At the r2SCAN level, monoclinic GeHfNiSi (010) [P2_1/m, No. 11] (film thickness 7.3 Å) shows a density of states within about 0.2 eV of the Fermi level of 0.635 states/eV per atom.
According to LAK, orthorhombic CdMgS4Zn2 [Amm2, No. 38] has a theoretical widest gap near the Fermi level of 2.918 eV and a theoretical gap between filled and empty levels of 2.918 eV.
According to LDA, hexagonal Cl3Zr [P6_3/mcm, No. 193] (remark: doubtful) has a density of states within about 0.4 eV of the Fermi level of 0.292 states/eV per atom.
According to r2SCAN, stannite Cu2S4SnZn has a lattice constant a of 5.406 Å and a lattice constant c of 10.84 Å. In the lab, Cu2S4SnZn (I-42m) shows a = 5.427, c = 10.848 Å (kesterite, powder, X-ray diffraction).
At the PBEsol level, WMo2C3 [P-6m2] shows an energy of formation of -0.23 eV per atom.
At the PBEsol level, tetragonal Co2HfSi2 [I4/mmm, No. 139] shows a density of states within about 0.2 eV of the Fermi level of 0.508 states/eV per atom.
According to LDA, substitutional vanadium on the Mo site in orthorhombic MoSi6W2 [C222, No. 21] (site fraction 1/4) has a lattice constant a of 4.554 Å, a lattice constant b of 7.902 Å, a lattice constant c of 6.514 Å, a mean distance from the doped site to its 10 nearest neighbours of 2.561 Å and a change in volume per atom of -0.486 %.
According to PBE+D4, B2 ClK (110) [Pm-3m, No. 221] (film thickness 8.1 Å) has a theoretical band gap of 4.13 eV. Measurements on bulk ClK (Fm-3m) find an optical gap of 7.8 eV (lowest absorption peak).
At the r²SCAN+rVV10 level, the (11-20) surface of Pb2SnSe3 [P-3m1] (4.3 Å film) shows a surface energy of 0.31 J/m².
According to SevenNet-0 (machine-learned potential), monoclinic MoO8Ta3 [Cm, No. 8] has a highest zone-centre vibration of the computed cell of 790.5 cm⁻¹.
According to PBEsol, orthorhombic NbO8TiVW [Pmmm, No. 47] has a net moment of 0.19 μB per atom.
According to PBE+D3(BJ), monoclinic Hf2S8TiZr [P2/m, No. 10] has a volume of 20.9 Å³ per atom.
At the LDA level, cubic Ag3Cu [Pm-3m, No. 221] shows a volume of 14.9 Å³ per atom.
According to SevenNet-l3i5 (machine-learned potential), a neutral Y vacancy in YAlO3 [Imma] (40-atom cell, from the pure elements) has a defect formation energy of 11.86 eV.
According to LDA, Al2In2P2AsSb [Pmm2] has a longitudinal speed of sound in a polycrystal of 5.013 km/s, a transverse speed of sound in a polycrystal of 2.766 km/s and an elastic Debye temperature of 314.4 K.
According to LDA, monoclinic AlAu (010) [P2_1/m, No. 11] (film thickness 7.0 Å) has a work function of 4.49 eV.
At the HSE06@PBE level, orthorhombic GeO4Si (010) [Cmmm, No. 65] (film thickness 9.2 Å) shows an ionization potential of 8.87 eV.
At the r2SCAN level, substitutional N on the O site (N_O) (4-fold site) in baddeleyite-type HfO2 (6.25% N substitution) shows a theoretical widest gap near the Fermi level of 3.093 eV and a theoretical gap between filled and empty levels of 1.157 eV. In the lab, undoped HfO2 (monoclinic, P21/c) shows a band gap of 5.7 eV.
At the PET-OMat-S+D3(BJ) (machine-learned potential) level, monoclinic AlCl6Ga [C2, No. 5] shows a volume of 22.8 Å³ per atom.
According to PBE, hexagonal HfN2Zr (11-20) [P-6m2, No. 187] (film thickness 4.7 Å) (remark: doubtful: it includes the strain energy of another functional's geometry) has a surface energy of 2.52 J/m².
According to r²SCAN+D4, monoclinic AlGaIn8Sb10 [Cm, No. 8] (remark: doubtful: it includes the strain energy of another functional's geometry) has an energy of mixing from In4GaSb5 and In4AlSb5 in the Imm2 structure of 0.194 meV/atom.
According to PBEsol, monoclinic O2Si (100) [P2_1, No. 4] (film thickness 4.4 Å) has a mean distance to the nearest neighbour of 1.632 Å, a distance between the film's outermost nuclei of 2.266 Å and a shortest distance between two atoms of 1.613 Å.
According to HSE06, a neutral vacancy on the W sublattice (V_W) (site 2 of 3) in orthorhombic MoS8W3 [Pmm2, No. 25] (supercell size: 24 atoms) has a theoretical gap between filled and empty levels of 0.109 eV.
According to PET-OMat-S (machine-learned potential), Fe substituting for Cu in TiCuAl4 [Cmmm] (1 in 4) has a substitution energy of -0.80 eV.
At the r2SCAN level, tetragonal BaCa8Sr (110) [P4/m, No. 83] (film thickness 6.2 Å) shows a work function of 2.76 eV.
According to r2SCAN, orthorhombic CdSb (001) [Pbca, No. 61] (film thickness 17.1 Å) has an ionization potential of 4.60 eV.
At the PBE level, substitutional Ga on the Si site (Ga_Si) in CaF2-type CoSi2 (site fraction 1/16) shows a substitution energy of 0.73 eV.
According to PBE+D3(BJ), a neutral native La interstitial (La_i) in cubic B6La [Pm-3m, No. 221] (supercell size: 28 atoms) has a density of states within about 0.4 eV of the Fermi level of 0.188 states/eV per atom.
According to PBEsol, substitutional P on the N site (P_N) (site 5 of 6) in trigonal AlGa5N6 [P3m1, No. 156] (site fraction 1/24) has a lattice constant a of 3.201 Å, a lattice constant c of 15.62 Å, a mean distance from the doped site to its 4 nearest neighbours of 2.184 Å and a change in volume per atom of 3.023 %.
At the r²SCAN+D3(BJ) level, a two-dimensional crystal of CuI-V (2-layer-thick film) shows a hole mass (harmonic mean over directions) of 0.632 m_e.
At the r2SCAN level, trigonal AlBNSb (11-20) [P3m1, No. 156] (film thickness 6.8 Å) shows an electron affinity of 3.91 eV.
According to LDA, rhombohedral Ba3Ca3K2 [R3m, No. 160] (remark: doubtful: it includes the strain energy of another functional's geometry) has an energy of formation of 0.17 eV per atom.